Calculations on the (100) facet of InAlO3 (C2/m) (18.9 Å slab) with PBEsol yield an E_vac − E_CBM of 4.2 eV. With r2SCAN+rVV10, we obtain for TiNbAlC (P-6m2) an average DOS within approximately ±0.4 eV of the Fermi level of 0.335 states/eV per atom. Calculations on a sheet of WSeTe (P-3m1) (1 layer) with LDA (remark: doubtful) yield a valence band maximum below the vacuum level of 5.5 eV. Experiment gives AlN (phase not stated) an electron affinity of 1.9 eV (clean surface, approximate). Calculations on the (110) surface of AlN (F-43m) (9.3 Å film) with r2SCAN yield an E_vac − E_CBM of 2.7 eV. In experiments on Te (P3121), a = 4.456, c = 5.927 Å (hexagonal A8, 293 K). With PBE+D3(BJ), we obtain for trigonal tellurium (P3_121) an a-axis lattice constant of 4.310 angstrom and a cell parameter along the c axis of 5.975 angstrom. With LDA, we obtain for LuAlO3 (R32) an a-axis lattice constant of 5.215 angstrom and a cell parameter along the c axis of 13.64 angstrom. Calculations on ordered Zr0.75Ti0.25O2 (I-42m) with PBEsol yield a hole effective mass (harmonic mean over directions) of 1.590 m_0 and a formation energy referenced to the P42/nmc phases of ZrO2 and TiO2 of -24.03 meV per atom. Calculations on V_Ti^{0} (site 4 of 4) in ordered TiSi0.5Ge0.5 (P2_1/m) (supercell of 32 atoms) with r2SCAN yield an average DOS within approximately ±0.4 eV of the Fermi level of 0.450 states/eV per atom. With PBE+D3(BJ), we obtain for the (001) facet of ordered Ge0.5Si0.5O2 (P2_1/c) (4.7 Å slab) an E_vac − E_CBM of 3.7 eV. Calculations on a (111) film of Ir2P (about 10 Å thick) with PBE yield an a-axis lattice constant of 3.951 angstrom, an avg. NN distance rNN of 2.394 angstrom and a thickness between the outermost atoms of 7.856 angstrom. Calculations on Ba2SrZr2SnO9 (Cmmm) with MACE-MPA-0 (machine-learned potential) yield a shear modulus (VRH average) of 72.30 GPa, a VRH-averaged elastic modulus E of 185.8 GPa, a highest Gamma-point phonon wavenumber of the calculated cell of 721.8 1/cm, a VRH Poisson's ratio of 0.285, a longitudinal wave velocity of the polycrystalline aggregate of 6.333 km/s and a speed of sound (shear waves, polycrystal) of 3.474 km/s. Measurements on BiFeO3 (R3c) find a volume of 12.48 Å³/atom (diffraction). Calculations on rhombohedral bismuth ferrite (R3c) with PBE (remark: not the ground state) yield a volume per atom of 12 Å^3/atom. With r2SCAN, we obtain for an atomically thin sheet of zirconium ditelluride (ZrTe2) (P-3m1) (4-layer stack) an average DOS within approximately ±0.2 eV of the Fermi level of 0.272 states/eV per atom. Calculations on the (010) facet of PbZnS2 (Cm) (3.7 Å slab) with PBEsol yield a valence band maximum below the vacuum level of 5.5 eV. With PET-OMAD-S (machine-learned potential), we obtain for the (100) facet of LaCu2Si2 (I4/mmm) (6.2 Å slab) a surface energy per unit area of 1.4 J m⁻². With r2SCAN, we obtain for the (0001) facet of WCoAl (P3_112) (8.5 Å slab) a workfunction of 4.6 eV. With PET-MAD-S 1.6 (machine-learned potential), we obtain for ordered Cs0.25K0.75 (P4/mmm) a ΔEf of 0.0 eV/atom. Calculations on an atomically thin sheet of tin diselenide (SnSe2) with PBE yield a mean 2D Young's modulus of 56.94 N/m. Calculations on La_Sr in cubic strontium titanate (Pm-3m) (substituted fraction x = 1/8) with RPBE (remark: doubtful) yield a net spin magnetic moment per cell of 0.148 μB and a largest atomic spin magnetic moment of 0.019 μB. With MACE-MPA-0+D3(BJ) (machine-learned potential), we obtain for the (010) facet of Ga3P2As (Imm2) (17.5 Å slab) a surface energy per unit area of 1.0 J m⁻². With PET-OMat-S (machine-learned potential), we obtain for the (10-10) surface of TiAl (P-3m1) (5.1 Å film) a surface energy per unit area of 1.3 J m⁻². With PBEsol, we obtain for the (010) surface of MoSi2C3 (Imm2) (9.6 Å film) a workfunction of 5.2 eV. With B3LYP, we obtain for NaLiTaNbO6 (C2) a calculated bandgap of 5.7 eV. With PBEsol, we obtain for a (001)-cut slab of Ba2IrO4 (slab thickness of about 13 Å, indexed in the ordered cell, Ba atoms nearest the surface replaced with Sr) a workfunction of 2.8 eV. With PBE, we obtain for the (010) facet of LuRuB4 (Pbam) (17.1 Å slab) an average DOS within approximately ±0.2 eV of the Fermi level of 0.250 states/eV per atom. Calculations on Ga substituting for Ge (site 1 of 3) in Ge3Si5 (Pmm2) (1 in 12) with PBE (remark: doubtful: it includes the strain energy of another functional's geometry) yield a substitutional energy of 0.4 eV. With PBE, we obtain for the (11-20) facet of TlVC2 (R3m) (3.5 Å slab) a calculated bandgap of 0.3 eV. With PBEsol, we obtain for a neutral Li-on-As antisite in LiCoAs (P4/nmm) (24-atom cell, from the pure elements) a formation energy of 2.2 eV. Calculations on the (110) facet of PdPt2Ni (Pmmm) (6.7 Å slab) with PBE yield a workfunction of 5.4 eV. With r2SCAN+rVV10, we obtain for GeSb2SeTe3 (R3m) a me* of 0.13 m_0. Calculations on Mg_i^{0} in MgRuSn4 (I4/mcm) (supercell of 24 atoms) with PBEsol (remark: doubtful) yield an average DOS within approximately ±0.4 eV of the Fermi level of 0.375 states/eV per atom. Calculations on B_Si (site 2 of 4) in silicon (Si) (P-1) (substituted fraction x = 1/32) with PBE yield an a-axis lattice constant of 3.839 angstrom, a unit-cell parameter b of 6.291 angstrom, a cell parameter along the c axis of 7.143 angstrom, an average distance from the dopant site to its 4 nearest neighbors of 2.100 angstrom and a relative change in mean atomic volume of -3.205 %.